## K$_{2}$ZrH$_{6}$ [P$\bar{6}$2m, No. 189]
WC results
remark: without LO-TO splitting
top zone-centre optical mode: 1382 cm^-1

## TiTe [P-6m2]
PBEsol+DMFT results
theoretical band gap: 0.00 eV

## SO3 [P21/c]
optB86b-vdW results
volume: 13.0 A^3/atom
lab value: volume 13.78 Å³/atom (diffraction)

## GeSi$_{5}$ [P3m1, No. 156]
LDA results
volume: 20.0 A^3/atom